Compound	Space group	Case	Functional	Remark	Result	experimental value
CaY4Ni2Bi	I4/mcm	-	r2SCAN	-	mean atomic volume 25.2 Å³/atom	-
Pd<sub>3</sub>Pt<sub>2</sub>GaI<sub>2</sub>	#119	-	r2SCAN	-	magnetization M 0.00 μB/atom	-
diamond cubic silicon	#227	-	a model fitted to full electron-phonon transport (PBEsol, on bands fitted to HSE06's, with spin-orbit coupling)	-	highest direction-averaged hole power factor (PF), modeled by a fit to full matrix elements 56 μW/(cm K²)	-
YThB<sub>5</sub>(111) surface	#15	-	r2SCAN	-	vacuum work function 2.98 eV	-
Tl4RaSe7	Pc	-	an independent-particle absorption spectrum (r²SCAN+rVV10, shifted to HSE06's gap)	-	optical absorption edge taken at α = 1 μm⁻¹ 1.14 eV; Δn(ω→0) in the IPA 0.384; polarization anisotropy of the absorption onset 0.31 eV; index of refraction n(λ → ∞) at the independent-particle level 3.05; high-frequency dielectric constant ε<sub>∞</sub> in the independent-particle approximation 9.28; photovoltaic efficiency limit for an absorber thickness of 50 nm 16.6 %	-
Mo<sub>2</sub>Ir<sub>3</sub>B<sub>5</sub>(010) surface	#44	-	r2SCAN	-	vacuum work function 4.90 eV	-
strontianite (strontium carbonate)	#62	-	r2SCAN	-	bulk elastic modulus 65 GPa	bulk modulus 62 GPa (powder, high-pressure X-ray diffraction)
Nb<sub>3</sub>W	#67	-	r2SCAN	-	shear modulus of elasticity 40 GPa; elastic modulus (E) 113 GPa	-
hafnium molybdate	#12	-	vdW-DF3-opt2	-	formation energy -2.51 eV atom⁻¹	-
ZnBe<sub>4</sub>Se<sub>5</sub>	#119	-	r2SCAN	-	shear modulus of elasticity 49 GPa; elastic modulus (E) 122 GPa	-
tungsten sulfoselenide	#160	carriers: electrons	PBEsol, with HSE06's band energies	-	magnitude of the Seebeck coefficient at an electron concentration of 10¹⁸ cm⁻³ in that model 450 uV/K; HSE06 electron DOS effective mass 1.15 m₀	-
IrGaSi	#64	temperature: 300	Boltzmann equation in PET-MAD, on a structure that the potential relaxed and DFT didn't	-	average phonon thermal conductivity at 300 K from Boltzmann transport with an ML potential 5.08 W/m-K; BTE-calculated κ<sub>latt</sub> in the direction of easiest heat flow at 300 K (ML interatomic potential) 5.15 W/m-K; phonon thermal conductivity κ<sub>ph</sub> in the direction where it is lowest, from the Boltzmann equation with an ML potential at 300 K 4.98 W/m-K; max/min LTC anisotropy at 300 K (MLIP-BTE) 1.03; average isotopically pure lattice thermal conductivity at 300 K (BTE, machine-learning potential) 5.12 W/m-K; phonon ⟨Γ/ω⟩ at 300 K (MLIP, BTE) 1.20 %	-
LiAlSi	#65	-	Meep, on r²SCAN	-	WGP extinction ratio at 365 nm 32.0 dB; 365 nm transmittance as a wire-grid polarizer 65 %	-
Ca2Pr3As4Br	R-3m	temperature: 300	Boltzmann equation in r²SCAN+rVV10	without scattering by electrons	direction-averaged lattice contribution to the thermal conductivity at 300 K from Boltzmann transport theory at the r2SCAN level 2.98 W/m-K; vdW-corrected r2SCAN phonon thermal conductivity κ<sub>ph</sub> in the direction of poorest heat conduction at 300 K 1.20 W/m-K; κ<sub>lat</sub> anisotropy (most conductive over least conductive direction) at T = 300 K in r2SCAN with a dispersion correction 3.2	-
SbAs3O6	P213	-	HSE06	-	computed smallest direct gap 4.76 eV; computed fundamental gap including spin–orbit effects 4.69 eV; density 3.19 g/cm3; energy above the lowest-energy combination of other phases 71 meV/atom	-
Y3BiMgSe3	Pm-3m	-	r²SCAN+rVV10	-	bulk elastic modulus 68 GPa	-
Ge2TeI2	R-3m	-	HSE06+D3	-	formation energy -0.20 eV atom⁻¹	-
C54 TiSi2	Fddd	(311) surface	r2SCAN	-	vacuum work function 4.14 eV	TiSi2 (Fddd): work function 3.95 eV
LaMg<sub>12</sub>	#139	-	r2SCAN	-	computed E<sub>g</sub> 0.00 eV	-
YCo<sub>4</sub>Sn<sub>3</sub>Sb<sub>9</sub>	#146	-	r²SCAN+rVV10	-	bulk elastic modulus 94 GPa	-
SrCu<sub>3</sub>O<sub>4</sub>	#223	-	HSE06	-	computed smallest direct gap 2.65 eV; density 6.21 g/cm3; energy above the lowest-energy combination of other phases 88 meV/atom	-
Ga3AlN4	P63mc	-	HSE06	-	computed smallest direct gap 3.81 eV; computed fundamental gap including spin–orbit effects 3.80 eV; density 5.45 g/cm3; energy above the lowest-energy combination of other phases 2 meV/atom	Al0.25Ga0.75N (alloy, amorphous): optical gap 4.1 eV (film, from transmission cutoff near 300 nm, UV-visible transmission); Ga3AlN4 (alloy, P63mc): band gap 3.95 eV (film, 106 nm, 300 K, spectroscopic ellipsometry)
GaGeSe	#164	-	r²SCAN+D4	-	bulk elastic modulus 37 GPa	-
Y<sub>14</sub>Cu<sub>2</sub>P<sub>6</sub>S<sub>7</sub>	#166	-	r2SCAN	-	magnetization M 0.00 μB/atom	-